Computed values

Sn2ZrSe6 in P-3m1 | rev-vdW-DF2 | volume per atom 26.0 Å³ per atom
ScBaTe2F in P4/mmm | HSEsol | calculated energy gap 0.87 eV
Ni6Ge2Si in P-62m | DFT-PBEsol | formation energy per atom -0.45 eV atom⁻¹
2H-LiTaS2 in P63/mmc | DFT-r2SCAN (remark: without LO-TO splitting) | ω_max(Γ) 470 cm-1
GaRhV6 in Pm-3, (110)-plane biaxial strain: -1.5% | PET-OMAD-S (machine-learned potential) | energy difference ΔE with respect to the unstrained lattice 5.472 meV atom⁻¹ | half-trace of the in-plane stress tensor (compression negative) -4.577 GPa
Al5CoCu4 in P4/mmm, fixed Ir4CoAl5 cell | DFT-PBEsol | magnetization M 0.05 μ_B/atom
FeNiMn2O6 in R3 | DFT-HSE06 (remark: not the ground state) | maximum site-projected spin moment 3.706 Bohr magnetons
MnCoPd2Ni2 in P2/m | HISS (remark: doubtful: the cell isn't fully relaxed) | mean density of states in a window of roughly ±0.2 eV centred on E_F 0.312 states/eV per atom | spin polarization near E_F -39.88 % | maximum site-projected spin moment 4.219 Bohr magnetons
CsYHgSe3 in Cmcm | DFT-r2SCAN | harmonic average of the effective mass of holes over crystal directions 0.492 m0
RhFe4Cr in F-43m | DFT-PBEsol (remark: doubtful) | lowest zone-centre optic mode frequency (negative when imaginary) 117.7 cm-1
ZnMg4SeTe4 in Cm | DFT-r2SCAN | formation energy per atom -1.02 eV atom⁻¹
Mg2Hg2SSe3 in P3m1 | PET-OMAD-S (machine-learned potential) | volume per atom 26.5 Å³ per atom
ZrCa5BaO8 in Immm, fixed BaSr5ZrO8 cell | DFT-r2SCAN (remark: doubtful) | harmonic average of the effective mass of holes over crystal directions 1.206 m0
Sn2Cd2PSb3 in C2 | MACE-MPA-0+D3(BJ) (machine-learned potential) | bulk modulus B 43 GPa
CrAg5 in C2/m | PBEsol+DMFT | max. long-lived d moment (PM state) 4.598 Bohr magnetons | maximum instantaneous local moment of a d shell 4.644 Bohr magnetons
CoNi2Mn in I4/mmm | SevenNet-l3i5 (machine-learned potential) | bulk modulus B 180 GPa
In2CaGeO6 in R-3 | DFT-r2SCAN | bulk modulus B 107 GPa
SnAuYS3 in Cmcm | DFT-PBEsol | calculated energy gap 0.62 eV
Al2Cu2PtIrHf2 in P-4m2 | optB88-vdW | mean density of states in a window of roughly ±0.2 eV centred on E_F 0.510 states/eV per atom
cupric chloride (CuCl2), 2D sheet, uniaxial ΔL/L_0 = +2.4% along the in-plane direction orthogonal to a shortest lattice vector | HSE03 | calculated energy gap 2.19 eV
Ga3Ag4InSr2 in P-4m2 | DFT-PBEsol | refractive index at a wavelength of 589 nm 1.151 | refractive index at a wavelength of 193 nm 0.872 | extinction coefficient k at 193 nm 1.739
Ir2V3Zr3 in Pmm2 | DFT (LDA) | mean density of states in a window of roughly ±0.2 eV centred on E_F 0.982 states/eV per atom
uranium arsenide (UAs) in P63/mmc, starting from the NiAs-type structure | DFT-r2SCAN (remark: doubtful: the cell isn't fully relaxed; without LO-TO splitting) | ω_max(Γ) 173 cm-1
neon (Ne) in Fm-3m | HSE06+BSE | E_b^exc of the direct-exciton ground state 3.925 eV | energy of the first bright exciton 10.78 eV | index of refraction at 589 nm (excitons included) 1.163 [experiment: Ne (Fm-3m): exciton binding = 4.22 eV (by optical transmission, on a film)]
AlGa2BiN4 in Ama2 | r2SCAN-L (remark: doubtful: it includes the strain energy of another functional's geometry) | total-energy difference E − E(ordered I-4) 2.601 meV atom⁻¹
Ti4AuIn3 in P4/mmm | DFT-PBEsol | lowest zone-centre optic mode frequency (negative when imaginary) 57.30 cm-1
Sc5FeAg4 in P4/mmm | DFT-PBEsol | mean density of states in a window of roughly ±0.2 eV centred on E_F 0.860 states/eV per atom
NiMnFe2 in Fm-3m | DFT (LDA) | magnetization M 1.79 μ_B/atom
NiPdNa2H6 in P-3m1 | MACE-MPA-0 (machine-learned potential) | c44 3.88 GPa | ν_H 0.319
Ag2Co3Mo3 in Pmm2 | DFT-HSE06 | magnetization M 0.72 μ_B/atom
CuAg2FrS2 in C2/m | DFT-PBEsol | harmonic average of the effective mass of holes over crystal directions 0.607 m0 | Voigt–Reuss–Hill shear modulus 8.08 GPa | E_Hill 20.57 GPa | ν_H 0.273 | speed of sound (longitudinal, polycrystalline) 2.215 km/s
C12H12S4 in P21/c, at 1 gigapascals | PET-MAD-S 1.6+D3(BJ) (machine-learned potential) | lowest zone-centre optic mode frequency (negative when imaginary) 20.42 cm-1